Computed values

Mg2CdZn5O8 (Cm), (001) biaxial strain, ε_∥ = +1%, ε_⊥ = 0 / LAK / computed minimum direct energy gap: 1.502 eV
Janus SnSSe (P3m1), at 1.5 GPa / GW (G0W0 from LDA) / computed minimum direct energy gap: 1.729 eV
ZrPCl (P3m1), (0001) biaxial strain, ε_∥ = +1.6%, ε_⊥ = 0 / GW (G0W0 from PBE) / computed minimum direct energy gap: 2.677 eV
2H-WSe2 (P63/mmc) / HSE06 / computed minimum direct energy gap: 1.937 eV [experimental value: smallest direct gap = 1.73 eV (2H)]
Zr3SSe3Te2, two-dimensional structure / HSE06 / computed minimum direct energy gap: 0.758 eV
Sc2InN3 (P-3m1), (10-10)-plane biaxial strain: -1% / r2SCAN / computed minimum direct energy gap: 1.837 eV
rock-salt CaSe (Fm-3m), uniaxial ε_[111] = +2.4%, ε_⊥ = 0 / PBE0 / computed minimum direct energy gap: 4.806 eV [experimental value: unstrained CaSe (NaCl type, Fm-3m): smallest direct gap = 4.9 eV (single crystal, 2 K, direct gap at X point)]
CaZn3O4 (I-42m), uniaxial ε_[100] = +1%, ε_⊥ = 0 / r2SCAN / computed minimum direct energy gap: 1.885 eV
La3NbO7 (Cmcm), +2% biaxial strain in the (001) plane / HSE06 / computed minimum direct energy gap: 4.463 eV
cubic WO3, (001)-plane biaxial strain: -1% / GW (G0W0 from PBE) / computed minimum direct energy gap: 2.246 eV [experimental value: unstrained WO3 (P21/c): smallest direct gap = 3.5 eV (direct optical gap, photoelectrochemical)]
GaY2N3 (P3m1) / PBEsol0 / computed minimum direct energy gap: 2.553 eV
HfS2 (P42/nmc) / GW (G0W0 from LDA) / computed minimum direct energy gap: 1.507 eV
Ga5AlP6 (P3m1) / HSE06@PBE / computed minimum direct energy gap: 2.148 eV
RhF3 (R-3c) / HSE06@PBE / computed minimum direct energy gap: 2.676 eV
InN / B3LYP / computed minimum direct energy gap: 1.005 eV [experimental value: band gap = 0.7 eV (photoluminescence)]
TaN (P63mc), on the lattice of WN / LDA (remark: doubtful: the gap is so narrow that the bands may be crossed or inverted) / computed minimum direct energy gap: 0.239 eV
MgAgPO4 (Cmcm) / HSE06@PBE / computed minimum direct energy gap: 4.637 eV
SnO2 (P3121) / HSE06@PBE / computed minimum direct energy gap: 3.446 eV [experimental value: SnO2 (P42/mnm): band gap = 3.5 eV (approximate)]
In2AuCl3 (P-3m1), P = 3 GPa / HSEsol / computed minimum direct energy gap: 1.584 eV
Ba2SnTiO6 (P4/mmm), uniaxial [100] strain of +3% / GW (G0W0 from PBE) / computed minimum direct energy gap: 2.943 eV
wurtzite SnC, (0001)-plane biaxial strain: -0.75% / PBE / computed minimum direct energy gap: 0.828 eV
V2Se8I (I422), uniaxial [110] strain of +1.5% / PBEsol (remark: doubtful: the gap is so narrow that the bands may be crossed or inverted) / computed minimum direct energy gap: 0.104 eV
Cd2MgSe3 (P3m1), uniaxial [1-100] strain of +3% / r2SCAN0 / computed minimum direct energy gap: 2.902 eV
diamond (C) / HSE03 / computed minimum direct energy gap: 6.769 eV [experimental value: smallest direct gap = 7.3 eV (diamond)]
K2PdCl4 (P4/mmm), (001)-plane biaxial strain: +0.75% / HSE06@PBE / computed minimum direct energy gap: 3.097 eV [experimental value: unstrained K2PdCl4 (P4/mmm): optical gap = 1.83 eV (single crystal, 8 K, optical absorption)]
pseudobrookite-type MgTi2O5, P = 5 GPa / WC / computed minimum direct energy gap: 2.794 eV [experimental value: MgTi2O5 (Cmcm) at ambient pressure: band gap = 3.6 eV (298 K)]
MgZnW2O8 (P2), (001)-plane biaxial strain: +2% / PBE0@PBE / computed minimum direct energy gap: 5.574 eV
In2GaAlS6 (Cm) / PBEsol / computed minimum direct energy gap: 1.583 eV
BiSbSe3, two-dimensional structure / PBEsol / computed minimum direct energy gap: 1.011 eV
monoclinic ZrO2 (P21/c) / HSE06 / computed minimum direct energy gap: 5.278 eV [experimental value: smallest direct gap = 5.3 eV (monoclinic, electron energy loss spectroscopy)]
HgPbSe2 (P3m1) / PBEsol / computed minimum direct energy gap: 0.616 eV
GaBNAs (Pmn21) / HSE06 / computed minimum direct energy gap: 1.526 eV